Computed values

With r2SCAN+SOC, we obtain for Rb3K2AuSb2 in No. 166 a volume per atom of 38.7 Å3/atom. Calculations on MnTe in F-43m with PBEsol yield a volume per atom of 30.4 Å3/atom. In the lab, MnTe (P63/mmc) shows a volume of 25.70 Å³/atom (300 K, diffraction). With r2SCANh, we obtain for GeCl2F3I in No. 64 (pressure: 0.5 GPa) a theoretical energy band gap of 2.58 eV. With HSE06, we obtain for ordered Mg0.5Zn0.5LaSn in No. 71 a θD from the mean sound velocity of 269.1 K. Calculations on hexagonal Gd2O3 in No. 164 with HSE06+BSE (remark: doubtful: the k-points may have missed a band edge, or a crossing of bands) yield an excitation energy of the lowest-lying bright excitonic state of 5.279 eV and an index of refraction at 589 nm (excitons included) of 2.098. Experimentally, Gd2O3 (Ia-3) has a refractive index of 1.96. Calculations on ScZrP2 in R-3m (+1.2% uniaxial strain along [0001]) with SG4 yield a density of electronic states g(E) within roughly 0.2 eV on either side of the Fermi level of 0.378 states/eV per atom, an average vF of 6.290 10⁵ m/s, an elastic strain energy of 0.987 meV per atom and a uniaxial stress σ (positive in tension) of 1.578 GPa. With EAM (force field), we obtain for CoPt5 in No. 123 (remark: without LO-TO splitting) a highest optical phonon frequency at Γ of 233 cm-1. Calculations on Y4FeNi3 in I4/mmm with r²SCAN yield a density of electronic states g(E) within roughly 0.4 eV on either side of the Fermi level of 0.696 states/eV per atom.